Simulation summary

HSEsol run on C4H12Br4FeAs [F-43m], at 2 GPa finished: net magnetic moment μ = 0.23 Bohr magnetons per atom
BEEF-vdW run on Nd2Ni4AlSi3 [P-4m2] finished: net magnetic moment μ = 0.68 Bohr magnetons per atom
DFT-LDA run on Mn6NiAl [Pm-3] finished: net magnetic moment μ = 1.82 Bohr magnetons per atom
r²SCAN+D4 run on CuCl2, sheet, uniaxial ΔL/L0 = -2.4% along the in-plane direction orthogonal to a shortest lattice vector finished: net magnetic moment μ = 0.33 Bohr magnetons per atom
optB88-vdW run on HfZrMoSe6 [R3] finished: net magnetic moment μ = 0.21 Bohr magnetons per atom
GGA-PBE run on Sr2Co2As3 [C2/m] finished: net magnetic moment μ = 0.01 Bohr magnetons per atom
GGA-PBEsol run on Ti2VIr2CoAl2 [I222] finished: net magnetic moment μ = 0.38 Bohr magnetons per atom
GGA-PBEsol run on Fe13Ge3 [Pm-3m], +0.75% uniaxial strain along [110] finished: net magnetic moment μ = 1.55 Bohr magnetons per atom
r²SCAN run on Y2CoNi4Si3 [P-4m2] finished: net magnetic moment μ = 0.24 Bohr magnetons per atom
GGA-PBEsol run on Pb2CuFeO3S [P4/nmm] (remark: doubtful: a reported test of magnetic order or of stability may not show what is said of it) finished: net magnetic moment μ = 0.52 Bohr magnetons per atom
rSCAN run on CoCu [P-3m1], at 15 gigapascals finished: net magnetic moment μ = 0.88 Bohr magnetons per atom
r²SCAN run on Mo4Co3Ir3 [P3m1] finished: net magnetic moment μ = 0.54 Bohr magnetons per atom
HSE run on Mn4P3 [C2/m], at 3 gigapascals finished: net magnetic moment μ = 1.69 Bohr magnetons per atom
SCAN run on MnTiSb2 [P-3m1] finished: net magnetic moment μ = 1.13 Bohr magnetons per atom
DFT-LDA run on Heusler NbCo2Al [Fm-3m] finished: net magnetic moment μ = 0.43 Bohr magnetons per atom [lab value: saturation moment per atom 0.338 μB (L2_1)]
r²SCANh run on MgCdCoAs2O8 [P1], -0.8% biaxial strain in the (001) plane finished: net magnetic moment μ = 0.23 Bohr magnetons per atom
r²SCAN run on CsMnO2 [Fd-3m] finished: net magnetic moment μ = 1.00 Bohr magnetons per atom
r²SCAN run on H4FeO2Cl2 [C2/m], +1.5% [001] uniaxial strain finished: net magnetic moment μ = 0.44 Bohr magnetons per atom [lab value: unstrained H4FeO2Cl2 (C2/m): saturation moment per atom 0.4722 μB (in a saturating field, 4 K, static-field magnetization)]
r²SCAN run on FePd5 [R32] finished: net magnetic moment μ = 0.84 Bohr magnetons per atom
GGA-PBEsol run on TiCr2NbO8 [C222] finished: net magnetic moment μ = 0.42 Bohr magnetons per atom
r²SCAN run on CoRu6 [R-3m] finished: net magnetic moment μ = 0.32 Bohr magnetons per atom
HSE run on Ba2IrCuO6 [I4/m] (remark: doubtful) finished: net magnetic moment μ = 0.20 Bohr magnetons per atom
TASK run on Cd3MnS3Se [Amm2], +1% equibiaxial strain in (001) finished: net magnetic moment μ = 0.62 Bohr magnetons per atom
GGA-PBEsol run on Cr3AlN2 [P6_3/mmc], cell parameters taken from Ti3AlN2 finished: net magnetic moment μ = 0.99 Bohr magnetons per atom
AM05+U run on cubic CaVO3 [Pm-3m], cell parameters taken from SrVO3 finished: net magnetic moment μ = 0.20 Bohr magnetons per atom
N12 run on YCrPd6 [P4/mmm] (remark: not the ground state) finished: net magnetic moment μ = 0.35 Bohr magnetons per atom
LDA (VWN) run on TiAu2Al [P4/mmm] finished: net magnetic moment μ = 0.00 Bohr magnetons per atom
HSEsol run on Sc4ZrFe5 [P4/mmm], at 6 gigapascals (remark: doubtful) finished: net magnetic moment μ = 0.84 Bohr magnetons per atom
LDA (VWN) run on MnSe [P-3m1], +2% equibiaxial strain in (0001) finished: net magnetic moment μ = 0.00 Bohr magnetons per atom
r²SCAN run on Cr5Ni [Cmmm] (remark: doubtful) finished: net magnetic moment μ = 0.65 Bohr magnetons per atom
BLYP run on MoO2 [Fm-3m] finished: net magnetic moment μ = 0.67 Bohr magnetons per atom
HISS run on TaCo4Si5 [P4/mmm], on the lattice of TaCo4Al5 finished: net magnetic moment μ = 0.40 Bohr magnetons per atom